Simulation summary

| compound | space group | system | functional | remark | result | measured |
|---|---|---|---|---|---|---|
| tetragonal Cl5 Nb1 Rb2 Se1 | I4mm | - | optB88-vdW | - | lowest optical phonon at the zone centre (negative if imaginary) 32.82 cm⁻¹ | - |
| tetragonal Mg3 S4 Sn1 | P4/mmm | strained +1.8% in shear between [100] and [001] | PBEsol+D3(BJ) | - | density of states within about 0.2 eV of the Fermi level 0.023 states/eV per atom | - |
| monoclinic S6 Sn1 Ti1 Zr1 | Cm | - | r2SCAN+D3(BJ) | - | mean electron effective mass 0.74 m_e | - |
| monoclinic As1 Co2 O2 Sb1 | P21 | - | r2SCAN | - | volume 12.6 Å³/atom | - |
| trigonal Fe2 Ga2 S5 | P-3m1 | uniaxial [11-20] strain of +2.4% | r2SCAN+rVV10 | not the ground state | largest spin moment on one atom 3.562 μB; energy relative to the unstrained cell 3.376 meV/atom; uniaxial stress, positive in tension 2.343 GPa | - |
| orthorhombic Ni2 Ta1 | Cmmm | at the lattice parameters of TaRh2 | AM05 | - | computed band gap 0.00 eV | - |
| ZnTe | F-43m | - | r2SCAN | - | computed band gap 1.80 eV | band gap 2.26 eV |
| tetragonal Ru1 W4 | I4/m | - | r2SCAN+SOC | - | volume 15.5 Å³/atom | - |
| NiAs-type NiS | - | - | PBEsol | without LO-TO splitting | highest zone-center phonon frequency 290 cm-1 | NiS (R3m): highest zone-centre phonon 370 cm⁻¹ (Raman) |
| hexagonal Cu3 Sn1 | P63/mmc | (0001) biaxial strain, ε = -1% | r2SCAN+SOC | - | volume 13.9 Å³/atom | unstrained Cu3 Sn1 (Cmcm): volume 14.29 Å³/atom (293 K, diffraction) |
| tetragonal Al4 Sc5 Y1 | P4/mmm | - | PET-OMat-S (machine-learned potential) | - | bulk modulus 64 GPa | - |
| stannite Cu2HgSnTe4 | - | strained +1.5% in shear between [110] and [001] | HSEsol | - | computed band gap 0.27 eV | - |
| tetragonal ordered Mg0.8Cd0.2S | I-4m2 | - | r2SCAN | doubtful | hole mass (harmonic mean over directions) 0.853 m_e | - |
| monoclinic Mo1 Ta1 Ti1 W1 | Pm | - | PBEsol | - | bulk modulus 224 GPa | - |
| BaClBr | R-3m | - | optB88-vdW | - | volume 35.4 Å³/atom | - |
| rhombohedral Rb1 S1 Te1 Y1 | R3m | - | PET-MAD-S 1.6 (machine-learned potential) | - | formation energy -1.92 eV/atom | - |